Task: estimate the rev-vdW-DF2 result for ordered GeSe₀.₇₅Te₀.₂₅ (Pm, #6) (+1.6% uniaxial strain along [010], other dimensions held).
Answer: computed band gap 0.56 eV

Task: estimate the HSE06 result for S2 Sr1 (Pnma, #62).
Answer: computed band gap 1.86 eV
Experiment gives S2 Sr1 (C2/c) a band gap of 2.47 eV (nanostructure, diffuse reflectance).

Q: What does PBEsol give for A15 V₃Sn (-0.5% biaxial strain in the (111) plane)?
A: The computed band gap is 0.00 eV.
When unstrained V3Sn (Pm-3n) is measured, the band gap is 0 eV (a metal, no gap).

Task: estimate the HSE06 result for ordered CdS₀.₅Se₀.₂₅Te₀.₂₅ (P4̄m2, #115).
Answer: computed band gap 1.38 eV

Q: What does mBEEF give for N2 W1 Zn1 (P6₃mc, #186) (at 20 GPa) (remark: doubtful: the gap is so narrow that the bands may be crossed or inverted)?
A: The computed band gap is 0.03 eV.

Task: estimate the GW (G0W0@r²SCAN) result for a sheet of Sn2SeTe (+2% biaxial strain in its plane).
Answer: computed band gap 1.92 eV

Q: What does PBEsol+DMFT give for Ge4 Ni1 Pd2 Pt1 (Pm, #6)?
A: The computed band gap is 0.00 eV.

Task: estimate the HSE06 result for MoFeIr2 (P4/mmm).
Answer: computed band gap 0.00 eV

Task: estimate the PBEsol+DMFT result for Cu3 Ti1 (Pm3̄m, #221) (on the lattice of TiPd3).
Answer: computed band gap 0.00 eV

Task: estimate the DD-RSH-CAM result for Al3 As2 Cu1 Se2 (P4̄m2, #115).
Answer: computed band gap 2.32 eV

Task: estimate the LDA result for Hf3 N4 (Pnma, #62).
Answer: computed band gap 0.89 eV
In the lab, Hf3 N4 (cubic Th3P4 type, I-43d) shows a band gap of 1.8 eV (nearly direct; spectroscopy combined with theory, soft X-ray spectroscopy).

Q: What does HSE12s give for Ga1 In1 Mg1 O6 Si1 (R3, #146)?
A: The computed band gap is 5.18 eV.